First-principles data

We ran PBE+D3(BJ) on CdCuO2 in P4/mmm and found that its volume is 11.7 Å^3/atom. When orthorhombic Cd₂HgSTe₂ in Imm2 (+0.8% uniaxial strain along [001]) is calculated with DFT (r2SCAN), the strain energy per atom is 0.113 meV atom⁻¹ and the uniaxial stress σ (positive in tension) is 0.209 GPa. When Sn in P6/mmm is calculated with DFT (PBE), the D(E) averaged from about 0.2 eV below to about 0.2 eV above EF is 0.488 states/eV per atom and the ⟨vF⟩ is 14.22 10⁵ m/s. When rhombohedral TaNb₂V₂N₅ in R3m is calculated with DFT (PBE), the calculated bandgap energy is 0.00 eV. When simple cubic Ge is calculated with LAK, the volume is 20.4 Å^3/atom. When Ge (Fd-3m) is measured, the volume is 22.64 Å³/atom (298 K, diffraction). We ran DFT (PBEsol) on hexagonal CuGaSe₂ in P6₃/mmc and found that its calculated bandgap energy is 0.00 eV. As measured, CuGaSe2 (chalcopyrite, I-42d) has a band gap of 1.7 eV (direct). We ran DFT (PBEsol) on AlVS4 in I-4 (on the lattice of AlVSe4) and found that its conduction-band effective mass is 0.77 m_e. When rhombohedral Ta₅W₂C₇ in R3̄m (+0.75% biaxial strain in the (0001) plane) is calculated with DFT (r2SCAN), the volume is 11.0 Å^3/atom. When Y3Sc2AlN6 in Cm (+1.6% biaxial strain in the (100) plane) is calculated with DFT (r2SCAN), the volume is 12.9 Å^3/atom. When trigonal ZrSi₇C₈ in P3m1 is calculated with B3LYP, the calculated direct gap Eg,dir is 2.314 eV. When Fe2PtPd in Pmmm is calculated with DFT (PBEsol), the unit-cell parameter a is 2.678 Å, the unit-cell parameter b is 3.725 Å, the cell length c is 5.360 Å, the ρ_calc is 12.83 g/cm3 and the mean NN distance is 2.655 Å. When tetragonal WTeO₆ in P4/mmm (at 3 GPa) is calculated with DFT (PBEsol), the calculated bandgap energy is 0.00 eV. We ran vdW-DF2 on CaF2-type CoSi₂ and found that its D(E) averaged from about 0.2 eV below to about 0.2 eV above EF is 0.401 states/eV per atom and its ⟨vF⟩ is 6.755 10⁵ m/s. We ran DFT (PBEsol) on monoclinic Cu₂In₃ in C2/m and found that its bulk modulus K is 70 GPa. We ran DFT (PBE) on hexagonal Y₃Mn₈Pb₄ in P6₃mc and found that its unit-cell parameter a is 9.169 Å and its cell length c is 8.001 Å. We ran SevenNet-l3i5 (machine-learned potential) on monoclinic ScAlO₃ in Cm (-2.4% uniaxial strain along [001]) and found that its volume is 11.3 Å^3/atom. Measurements on unstrained ScAlO3 (Pnma) find a volume of 9.30 Å³/atom (diffraction). We ran PBEsol0 on tetragonal ScAsO₄ in I4̄m2 (on the lattice of ScSbO4) and found that its calculated direct gap Eg,dir is 6.883 eV. We ran DFT (PBE) on orthorhombic NbWO₄ in Cmmm and found that its unit-cell parameter a is 7.033 Å, its unit-cell parameter b is 7.097 Å, its cell length c is 2.795 Å, its ρ_calc is 8.112 g/cm3 and its mean NN distance is 2.007 Å. When trigonal Mg₂CdZnO₄ in P3m1 is calculated with HSE06@PBE, the calculated bandgap energy is 2.13 eV. We ran WC on orthorhombic CuAlO₂ in Pna2₁ (+3% biaxial strain in the (010) plane) and found that its conduction-band effective mass is 0.64 m_e. When Ge7C in Pmn21 is calculated with PBEsol+SOC, the calculated bandgap energy is 0.00 eV. We ran DFT (PBE) on orthorhombic IrCuAl in Fmmm (on the lattice of CoCuAl) and found that its D(E) averaged from about 0.2 eV below to about 0.2 eV above EF is 0.526 states/eV per atom. When tetragonal Ti₄H₅ in P4̄2m (-1.5% biaxial strain in the (001) plane) is calculated with DFT (PBE), the strain along the (001) plane normal is 1.798 %. We ran DFT (PBEsol) on Mn5C2 in C2/c (+1.5% biaxial strain in the (001) plane) and found that its longest C–neighbour distance in the first coordination sphere is 2.205 Å and its strain along the (001) plane normal is -1.105 %. When an ultrathin sheet of GeSnI₄ (-1.5% biaxial strain in its plane) is calculated with PBE+D3(BJ), the EA is 3.81 eV. When rhombohedral Y₂O₃ in R3̄c is calculated with DFT (PBE), the E_form is -3.56 eV per atom. Experimentally, Y2O3 (Ia-3) has a formation enthalpy of -1905.3 kJ/mol, or -3.9494 eV/atom (298 K). We ran revPBE on a sheet of C (+1% uniaxial strain in its plane, at right angles to a shortest lattice vector) and found that its frequency of the lowest Γ-point optical mode (negative values denote imaginary frequencies) is 861.5 cm⁻¹. When an ultrathin sheet of NbWS₄ is calculated with DFT (PBE) (remark: without LO-TO splitting), the top zone-centre optical mode is 390 cm⁻¹. We ran DFT (r2SCAN) on tetragonal BaH₂GeO₄ in I4̄2d (at 6 GPa) and found that its volume is 11.9 Å^3/atom. We ran DFT (PBE) on tetragonal PdAg₃ in I4/mmm (-1.5% uniaxial strain along [001]) and found that its frequency of the lowest Γ-point optical mode (negative values denote imaginary frequencies) is 115.8 cm⁻¹. We ran DFT (PBEsol) on bcc Mo and found that its elastic stiffness coefficient c44 is 105.8 GPa. Experimentally, Mo (Im-3m) has a C44 of 108.9 GPa (bcc, single crystal, listed beside 0 K calculations). We ran optB88-vdW on scheelite-type AgTcO₄ (+3% uniaxial strain along [001], other dimensions held) and found that its conduction-band effective mass is 1.06 m_e.